Within r2SCAN+D3(BJ), C6H15N3O7 (space group No. 4) (at p = 1.5 GPa) (remark: doubtful: two programs disagree under rVV10) is found to have a unit cell dimension c of 12.51 Å and a first-shell H bond distance (max.) of 1.093 Å. In the lab, C6H15N3O7 (P21) shows a = 7.851, b = 5.441, c = 12.806 Å (X-ray diffraction, on the paper's own axes).
C6HI2N3O6 (space group No. 5) was studied in SevenNet-l3i5+D3(BJ) (machine-learned potential), where its lowest zone-center optical phonon frequency (negative if imaginary) equals 28.41 cm⁻¹.
Within r2SCAN+rVV10, Mo1 Se2 Te2 Ti1 (space group No. 156) (at p = 1.5 GPa) is found to have a cell length a of 3.517 Å, a unit cell dimension c of 12.93 Å, a mass per unit volume of 6.680 g/cc, a mean nearest-neighbour distance of 2.603 Å and an average nearest-neighbor distance at the 6-coordinate Mo site of 2.650 Å.
Mo1 Ru4 Ti5 (space group No. 123) (+1.5% shear deformation between [001] and [110]) was studied in HSE06, where its theoretical band-gap energy equals 0.0 eV.
Within HSE06, TaRhGa (space group Pnma) (on the lattice of ScRhGa) is found to have a near-Fermi-level density of states (DOS, window half-width ≈ 0.4 eV) of 0.491 states/eV per atom.
ordered Fe3Sn0.5Si0.5 (space group No. 166) was studied in SevenNet-l3i5 (machine-learned potential) (remark: without LO-TO splitting), where its highest optical phonon frequency at Γ equals 341 cm⁻¹.
Within PET-OMat-S (machine-learned potential), Co3 Ir4 V1 (space group No. 139) (remark: without LO-TO splitting) is found to have a highest optical phonon frequency at Γ of 286 cm⁻¹.
Within r²SCAN, manganese silicon nitride (space group No. 166) (remark: not the ground state) is found to have a volume per atom of 10 Å³/atom. Experimentally, MnSiN2 (Pna21) has a volume of 10.89 Å³/atom (diffraction).
Al2 Ga3 Hf3 (space group No. 47) was studied in mBEEF, where its volume per atom equals 17 Å³/atom.
Within SCAN, In4 Pd3 (space group No. 166) is found to have a near-Fermi-level density of states (DOS, window half-width ≈ 0.2 eV) of 0.404 states/eV per atom.
Within r²SCAN, Hf2 N4 Sc3 (space group No. 166) (uniaxial [0001] strain of +1%) is found to have a cell length a of 3.193 Å, a unit cell dimension c of 39.77 Å, a mass per unit volume of 7.771 g/cc, a mean nearest-neighbour distance of 2.243 Å, a shortest center-to-vertex distance in the Sc coordination polyhedron of 2.226 Å and a first-shell Sc bond distance (max.) of 2.265 Å.
Al2 Ba1 Bi2 O7 (space group No. 155) (under uniaxial strain of -3% in the [0001] direction, other dimensions fixed) was studied in PBEsol, where its energy relative to the unstrained structure equals 4.689 meV per atom and its longitudinal stress in uniaxial tension (+) or compression (−) equals -2.558 GPa.
Within PBEsol+DMFT, FeO (space group I4/mmm) (on the lattice of FeN) is found to have a highest long-lived on-site d-electron moment in the paramagnetic (PM) phase of 3.778 μB and a maximum equal-time d-shell moment of 3.807 μB.
Ag1 As3 Pt4 Sr2 (space group No. 115) was studied in r²SCAN, where its volume per atom equals 20 Å³/atom.
Within r2SCAN+rVV10, Sb2 Sn1 Te4 (space group No. 166) (uniaxial [1-100] strain of +1.5%) is found to have a volume per atom of 33 Å³/atom. When unstrained Sb2 Sn1 Te4 (R-3m) is measured, the volume is 31.94 Å³/atom (diffraction).
Au7 Co1 (space group No. 225) was studied in EAM (force field) (remark: not the ground state), where its volume per atom equals 16 Å³/atom.
Within PET-OMAD-S+D3(BJ) (machine-learned potential), C3H9ISn (space group No. 11) (at p = 4.5 GPa) (remark: doubtful: the cells may differ in a second way, such as a distortion that only some of them made, so their differences needn't come from the stated change) is found to have a lowest zone-center optical phonon frequency (negative if imaginary) of -158.6 cm⁻¹.
Within vdW-DF, Fe1 Se2 Tl1 (space group No. 12) (uniaxial [010] strain of -2%) (remark: not the ground state; doubtful) is found to have a near-Fermi-level density of states (DOS, window half-width ≈ 0.2 eV) of 0.699 states/eV per atom.
Within MACE-MPA-0 (machine-learned potential), C3 Hf2 V2 (space group No. 12) (remark: without LO-TO splitting) is found to have a highest optical phonon frequency at Γ of 665 cm⁻¹.
L12 Mn3Ge (space group Pm-3m) (-0.8% biaxial strain in the (111) plane) was studied in PET-OMat-S (machine-learned potential), where its volume per atom equals 12 Å³/atom.
Within r²SCAN, ordered Sn0.5Ge0.5 (space group No. 12) ((010)-plane biaxial strain: -3.6%, cell clamped out of plane) is found to have a mean nearest-neighbour distance of 2.681 Å, a shortest center-to-vertex distance in the Ge coordination polyhedron of 2.538 Å and a first-shell Ge bond distance (max.) of 2.538 Å.
In1 Li1 Nb1 Rh1 (space group No. 216) (keeping the LiNbRhAl lattice) was studied in HSE06, where its theoretical smallest direct gap equals 1.519 eV, its G_H equals 98.97 GPa, its Hill-averaged Young's modulus equals 259.7 GPa, its c11 equals 318.2 GPa, its c12 equals 186.5 GPa and its c44 equals 130.1 GPa.
Within rVV10, PdTe2Br6 (space group P-1) (remark: without LO-TO splitting) is found to have a highest optical phonon frequency at Γ of 244 cm⁻¹.
ordered In0.8Ga0.2Sb (space group No. 166) (at p = 3 GPa) was studied in EV93, where its near-Fermi-level density of states (DOS, window half-width ≈ 0.2 eV) equals 0.560 states/eV per atom.
Within LDA, In2SeS (space group R3m) is found to have a volume per atom of 26 Å³/atom.
Pt2Fe5Pd3 (space group P2/m) was studied in HSE06, where its volume per atom equals 14 Å³/atom.
Fe1 Ni2 Pd3 (space group No. 65) was studied in SevenNet-0 (machine-learned potential), where its lowest zone-center optical phonon frequency (negative if imaginary) equals 92.68 cm⁻¹.
Within PBEsol, Sc4BiS3 (space group I4/mmm) (+2% uniaxial strain along [110]) is found to have a theoretical band-gap energy of 0.0 eV.
Within PET-MAD-S 1.6 (machine-learned potential), nickel ditelluride (space group No. 205) is found to have a longitudinal wave speed c_L in a polycrystal of 3.919 km s⁻¹, a transverse sound velocity v_t of the polycrystalline aggregate of 2.067 km s⁻¹ and a Θ_D (elastic) of 245.9 K.
Within PBEsol, Al1 Fe6 Ge1 (space group No. 187) (ferromagnetic configuration) is found to have a near-Fermi-level density of states (DOS, window half-width ≈ 0.2 eV) of 0.724 states/eV per atom, a spin polarization P close to the Fermi level of -16.91 %, a G_H of 72.29 GPa, a Hill-averaged Young's modulus of 191.5 GPa, a c11 of 281.0 GPa and a c12 of 148.3 GPa.
Within PBEsol, Ni1 Pt2 Si3 Ti3 (space group No. 156) (uniaxial [11-20] strain of +2%) is found to have a volume per atom of 16 Å³/atom.
Within HSE06, Co1 Ni1 Zr4 (space group No. 97) is found to have a near-Fermi-level density of states (DOS, window half-width ≈ 0.2 eV) of 0.790 states/eV per atom, a c11 of 160.8 GPa, a c12 of 163.2 GPa, a c13 of 72.79 GPa, a c33 of 135.7 GPa and a c44 of 25.83 GPa.